Measurements on unstrained GaNbO4 (C2) find a volume of 12.59 Å³/atom (diffraction). GaNbO4 (space group C2/m) (-0.75% uniaxial strain along [100]) was studied in PBEsol, where its volume equals 12.4 A^3/atom. Ge₂Ta₂W (space group No. 127) (ε_biax = +1.5% in the (001) plane) was studied in PET-OMAD-S (machine-learned potential), where its volume equals 16.0 A^3/atom.